DFT results

We ran PBE+U on FeNiSiO4 in Pnma and found that its lattice constant a is 10.52 Å, its lattice constant b is 6.108 Å and its lattice constant c is 4.778 Å.

When NaLaMn2O6 in P4/mmm (+1.6% uniaxial strain along [110]) is calculated with PBEsol (remark: not the ground state), the mean transverse strain is -0.416 %.

We ran PBEsol on SrCaMn2Bi4 in P4mm (+1.2% uniaxial strain along [100]) (remark: not the ground state) and found that its spin polarisation near the Fermi level is -18.61 %, its largest spin moment on one atom is 3.778 μB, its energy relative to the unstrained cell is 0.668 meV/atom and its uniaxial stress, positive in tension is 0.666 GPa.

When MoSTe in P63mc is calculated with HSE06@PBE, the calculated band gap is 0.75 eV.

When alpha-GeTe is calculated with HSE03, the calculated smallest direct gap is 0.693 eV.

We ran PBE on ψ-In2Au3 and found that its formation energy is -0.18 eV/atom.

When AlGa2InSe6 in No. 146 is calculated with PBEsol, the lowest optical phonon at the zone centre (negative if imaginary) is 54.08 cm⁻¹.

When CuVI2H in No. 10 is calculated with PBEsol, the mean distance from the H site to its 2 nearest neighbours is 1.856 Å.

We ran PBEsol on Ti2GeSi in C222 and found that its volume is 16.0 Å³/atom.

When TiO2 in No. 136 (fixed SnO2 cell) is calculated with HSE06, the calculated smallest direct gap is 3.002 eV. Experiment gives unstrained TiO2 (rutile, P42/mnm) a smallest direct gap of 3.2 eV.

When ordered Sn0.75Si0.25O2 in No. 10 (pressure: 10 GPa) is calculated with r²SCAN, the longest distance from Si to its first shell of neighbours is 1.902 Å and the change in volume is -3.923 %.

We ran PET-OMat-S (machine-learned potential) on ZrW5N6 in P-31m and found that its lowest optical phonon at the zone centre (negative if imaginary) is 112.7 cm⁻¹.

We ran PBE on a sheet of InGaSeTe (remark: doubtful) and found that its ionization energy is 5.40 eV.

We ran TPSS on zinc-blende NbN and found that its calculated band gap is 0.00 eV. Experimentally, NbN (δ, cubic, Fm-3m) has a band gap of 0 eV (a metal, no gap).

When InAu2Sb in No. 123 is calculated with r²SCAN, the mean Fermi velocity is 9.125 10⁵ m/s.

When SnGe2Se3 in No. 12 is calculated with PBE, the shortest distance from Ge to its first shell of neighbours is 2.778 Å and the longest distance from Ge to its first shell of neighbours is 2.968 Å.

When AlAg in No. 166 (starting from the CuPt-type structure) is calculated with LAK (remark: doubtful), the mean Fermi velocity is 9.736 10⁵ m/s.

When AlInAsSb in No. 160 (-3.6% (0001) biaxial strain) is calculated with PET-OMAD-S (machine-learned potential), the lowest optical phonon at the zone centre (negative if imaginary) is 39.63 cm⁻¹.

When Al2SrSi2 in No. 164 (pressure: 3 GPa) is calculated with PBEsol, the calculated band gap is 0.00 eV.

We ran r²SCAN on GaScY2N4 in No. 10 and found that its shear modulus (Hill average) is 99.92 GPa, its Young's modulus (Hill average) is 253.0 GPa, its Poisson's ratio (Hill average) is 0.266, its longitudinal speed of sound in a polycrystal is 7.399 km/s and its transverse speed of sound in a polycrystal is 4.177 km/s.

We ran PBEsol on CsInNb2O7 in P4/mmm (remark: doubtful: the gap is so narrow that the bands may be crossed or inverted) and found that its calculated band gap is 0.03 eV.

We ran r²SCAN on Ti3Al in P63/mmc and found that its lattice constant a is 5.748 Å, its lattice constant c is 4.630 Å, its density is 4.276 g/cm³ and its mean distance to the nearest neighbour is 2.817 Å. Experiment gives it a = 5.77, c = 4.64 Å (DO19) and a density of 4.1 g/cm³ (D0_19).

When cubic perovskite TiPbO3 is calculated with BLYP, the lowest optical phonon at the zone centre (negative if imaginary) is -212.1 cm⁻¹.

We ran PBE on Zr3N2O3 in No. 63 and found that its mean electron effective mass is 0.88 m_e.

When Ga5AlP6 in Cm (-2% uniaxial strain along [010]) is calculated with HSE06@PBE, the calculated band gap is 2.16 eV.

We ran PBE on CuMnO2 in P-1 (+1.5% uniaxial strain along [001]) and found that its lattice constant a is 2.878 Å, its lattice constant b is 3.170 Å, its lattice constant c is 6.017 Å, its density is 5.271 g/cm³, its mean distance to the nearest neighbour is 1.875 Å and its shortest distance from Cu to its first shell of neighbours is 1.857 Å. Experiment gives CuMnO2 (P-1) a = 2.88 Å (2 K, neutron powder diffraction, on the paper's own axes). Experiment gives unstrained CuMnO2 (crednerite, C2/m) a density of 5.34 g/cm³.

When BiKF6 in No. 132 (pressure: 2 GPa) is calculated with r²SCAN, the calculated band gap is 3.64 eV.

We ran RPBE on HfZrTi2O8 in Pm (+2% uniaxial strain along [001], other dimensions held) and found that its mean electron effective mass is 1.05 m_e.

When ZnAg2O2 in No. 14 (fixed Na2ZnO2 cell) is calculated with HSE06, the calculated smallest direct gap is 0.368 eV.

We ran PET-MAD-S 1.6 (machine-learned potential) on CrNbTa2N4 in No. 156 (+1.2% (0001) biaxial strain) and found that its volume is 12.3 Å³/atom.

When TiVGe2 in Pmmm (at 6 GPa) is calculated with PBEsol, the longest distance from Ge to its first shell of neighbours is 2.886 Å and the change in volume is -3.858 %.

We ran LAK on monoclinic Nb6C5 and found that its density of states within about 0.4 eV of the Fermi level is 0.352 states/eV per atom.